Computed values

We ran DFT-PBEsol on orthorhombic CoIrZr [Imma] and found that its volume is 14.8 Å³ per atom.
We ran mBEEF on tetragonal Al4Ir5Hf [P4/mmm] (under uniaxial strain of +2.25% in the [001] direction) and found that its volume is 13.9 Å³ per atom.
When cubic Cu7V [Fm-3m] is calculated with r2SCAN+rVV10, the volume is 11.9 Å³ per atom.
When monoclinic Ga6InP4Sb3 [Cm] (under uniaxial strain of +1% in the [010] direction) is calculated with SevenNet-l3i5 (machine-learned potential), the volume is 25.2 Å³ per atom.
When orthorhombic ordered ZrCo2Mg0.5Zn0.5 [Amm2] is calculated with HISS, the volume is 13.8 Å³ per atom.
When CrRu3 [Pm-3m] (+0.8% uniaxial strain along [001]) is calculated with BEEF-vdW, the volume is 13.5 Å³ per atom.
When CoNiCu [P3m1] (at 12 GPa) is calculated with DFT-PBEsol, the volume is 10.1 Å³ per atom.
We ran DFT-PBEsol on tetragonal WSr2O4 [I4/mmm] (biaxial ε_∥ = +1%, (100) plane) and found that its volume is 14.1 Å³ per atom.
We ran DFT-HSE06 on tetragonal Sn4CuPt3Ba2 [P-4m2] (under uniaxial strain of +3% in the [001] direction) and found that its volume is 24.3 Å³ per atom.
We ran DFT-r2SCAN on orthorhombic NiCo4 [Immm] (biaxial ε_∥ = +1.6%, (100) plane) and found that its volume is 11.0 Å³ per atom.
We ran LAK on AlBiTe [Pnma] and found that its volume is 35.8 Å³ per atom.
We ran vdW-DF on cubic GaTi3C [Pm-3m] (biaxial ε_∥ = +1.5%, (001) plane) and found that its volume is 15.3 Å³ per atom.
When trigonal Ti3S4Te2 [P-3m1] is calculated with r2SCAN+D3(BJ), the volume is 21.6 Å³ per atom.
When hexagonal CuPd5 [P-62m] is calculated with HSEsol, the volume is 14.1 Å³ per atom.
We ran DFT-r2SCAN on orthorhombic NiSb2O6 (nickel(II) antimonate) [Cmmm] and found that its volume is 11.3 Å³ per atom.
When BiS2 [C2/m] is calculated with r2SCAN+D3(BJ), the volume is 24.0 Å³ per atom.
We ran DFT-PBEsol on orthorhombic Cu3ScO6 [Cmmm] (under uniaxial strain of -1% in the [010] direction) and found that its volume is 10.1 Å³ per atom.
We ran SevenNet-0 (machine-learned potential) on trigonal Ti3Sr2BaO9 [P-3m1] (under uniaxial strain of +0.8% in the [11-20] direction) and found that its volume is 12.6 Å³ per atom.
We ran rVV10 on Co3Al4 [I4/mmm] (+1.5% biaxial strain in the (001) plane) and found that its volume is 12.9 Å³ per atom.
We ran DFT-PBEsol on monoclinic NiZr2GeSi [C2/m] (biaxial ε_∥ = -2.4%, (001) plane) and found that its volume is 15.6 Å³ per atom.
When AlAs2GaN4 [I-4] is calculated with DFT-PBEsol, the volume is 13.0 Å³ per atom.
Experiment gives CaMoO4 (I41/a) at ambient pressure a volume of 12.99 Å³/atom (298 K, diffraction). When tetragonal CaMoO4 (calcium molybdenum oxide) [I41/a] (at 16 gigapascals) is calculated with DFT-r2SCAN, the volume is 11.4 Å³ per atom.
When tetragonal NbNaRb2O4 [I-42m] is calculated with SevenNet-0+D3(BJ) (machine-learned potential), the volume is 20.8 Å³ per atom.
When tetragonal Ti4N3 [I4/mmm] is calculated with DFT-r2SCAN, the volume is 10.8 Å³ per atom.